DFT results

Crystal	Symmetry	System	Functional	Remark	Result	experiment
NbMnSi	P-62m	+3% biaxial strain in the (0001) plane	WC	-	average DOS within approximately ±0.2 eV of the Fermi level 0.864 states/eV per atom; spin polarization around the Fermi energy 60.31 %; maximum local spin moment 0.640 Bohr magnetons	-
Ru<sub>2</sub>CuAl<sub>6</sub>	C2/m	-	r²SCAN	-	average volume per atom 13.8 Å³ per atom	-
1T-ZrSe2	P-3m1	-	r²SCAN+D3(BJ)	-	average volume per atom 25.5 Å³ per atom	-
Na<sub>2</sub>NiO<sub>2</sub>F	P-3m1	-	r²SCAN	-	magnetization M 0.17 μB/atom	-
ZnCdPb<sub>4</sub>O<sub>6</sub>	Cm	-	HSE06@PBE	-	calculated band gap E<sub>g</sub> 2.62 eV	-
cubic BaZrO<sub>3</sub>	Pm-3m	under 6 GPa	GGA-PBEsol	-	calculated band gap E<sub>g</sub> 3.20 eV	BaZrO3 (cubic perovskite, Pm-3m) at ambient pressure: band gap 5.3 eV
HfZr<sub>2</sub>CN<sub>2</sub>	P3m1	-	GGA-PBEsol	-	average DOS within approximately ±0.2 eV of the Fermi level 0.284 states/eV per atom	-
MgGeO2	P4mm	-	DFT-LDA	doubtful	m<sub>h</sub>* (harmonic average over directions) 1.692 mₑ	-
TiS<sub>2</sub>	P-3m1	biaxially strained by -1.5% in the (0001) plane	r²SCAN+rVV10	-	average DOS within approximately ±0.2 eV of the Fermi level 0.133 states/eV per atom	-
Ba2TiTaO6	P4/mmm	-2% biaxial strain in the (110) plane	GGA-PBEsol	doubtful	ΔE vs. the undeformed cell 13.41 meV/atom	-
Cr<sub>2</sub>Tl	I4/mmm	under uniaxial strain of +1.5% in the [001] direction	SevenNet-0 (machine-learned potential)	without LO-TO splitting	maximum zone-center phonon frequency (no LO-TO splitting) 196 cm-1	-
chalcopyrite AgGaS<sub>2</sub>	-	-	WC	-	average volume per atom 21.3 Å³ per atom	volume 21.30 Å³/atom (diffraction)
CrGaO<sub>3</sub>	R32	biaxially strained by +1.5% in the (0001) plane	GGA-PBEsol	-	perpendicular strain ε<sub>⊥</sub> along the (0001) normal -1.509 %	-
B2 TiRu	Pm-3m	under 3 GPa	PET-OMat-S (machine-learned potential)	without LO-TO splitting	maximum zone-center phonon frequency (no LO-TO splitting) 222 cm-1	-
GaAlAsSb	R3m	biaxially strained by -1% in the (0001) plane	PBE+D3(BJ)	-	average volume per atom 25.8 Å³ per atom	-
SnSSe	P2/m	under uniaxial strain of +2% in the [001] direction	MACE-MPA-0+D3(BJ) (machine-learned potential)	-	average volume per atom 24.1 Å³ per atom	-
PbFBr	P4/nmm	in the unit cell of PbFCl	GGA-PBE	-	static dielectric constant κ 30.0	-
KBiO<sub>2</sub>	R-3m	-	GGA-PBE	-	calculated lowest direct band-gap energy E<sub>dir</sub> 1.730 eV	-
TiOHCl	Pmm2	-	GGA-PBEsol	-	average volume per atom 12.0 Å³ per atom	-
CuAgLa2As4	P-4m2	-	MACE-MPA-0 (machine-learned potential)	-	lowest optical phonon frequency at Γ (imaginary shown as negative) -154.9 cm-1	-
CdZnSSe	P3m1	biaxially strained by -2.25% in the (0001) plane	GW (G0W0@PBE)	-	calculated band gap E<sub>g</sub> 1.55 eV	Cd0.5Zn0.5S0.5Se0.5 (wurtzite, P63mc): band gap 2.43 eV (film, 300 K, optical transmission)
YScGaN<sub>3</sub>	P3m1	in the unit cell of YScInN<sub>3</sub>	r²SCAN	-	calculated lowest direct band-gap energy E<sub>dir</sub> 2.112 eV	-
TaNbSe<sub>5</sub>	Pmn2<sub>1</sub>	-	GGA-PBE	-	m<sub>h</sub>* (harmonic average over directions) 0.658 mₑ	-
Rb<sub>2</sub>KFeF<sub>5</sub>	P4/mbm	-	PBE+U	-	lattice parameter a 7.463 Å; c 6.637 Å	-
Sn<sub>2</sub>GeSi	R3m	biaxially strained by +1.2% in the (0001) plane	DFT-LDA	-	average volume per atom 27.4 Å³ per atom	-
NbSSe	R3m	-	rVV10	-	ΔE<sub>f</sub> -0.98 eV per atom	-
Mg<sub>4</sub>As<sub>2</sub>O<sub>9</sub>	P-3c1	biaxially strained by -3.6% in the (0001) plane	PBE+D4	doubtful: it includes the strain energy of another functional's geometry	ΔE vs. the undeformed cell 20.74 meV/atom	-
InAlS<sub>3</sub>	Cm	under uniaxial strain of -2% in the [010] direction	PBE+D3(BJ)	-	static dielectric constant κ 21.6	-
GeSnS<sub>2</sub>Se<sub>2</sub>	-	free-standing 2D crystal, strained -1.2% along both in-plane axes	PET-OMAD-S (machine-learned potential)	-	ΔE vs. the undeformed cell 3.259 meV/atom; avg. in-plane σ<sub>2D</sub> (tension > 0) -1.189 N/m	-
Ge<sub>2</sub>VSbTe<sub>5</sub>	P3m1	-	rev-vdW-DF2	-	average volume per atom 27.8 Å³ per atom	-
CuAgAl<sub>2</sub>Se<sub>4</sub>	I-4	biaxially strained by -2% in the (001) plane	GGA-PBEsol	-	CBM effective mass 0.11 mₑ	-
WMoSe<sub>4</sub>	P-6m2	-	PBE+D3(BJ)	-	theoretical density 8.325 g cm⁻³; average nearest-neighbour interatomic distance 2.532 Å; lattice parameter a 3.279 Å; c 12.76 Å; mean distance between the selenium site and the 3 closest atoms 2.532 Å	-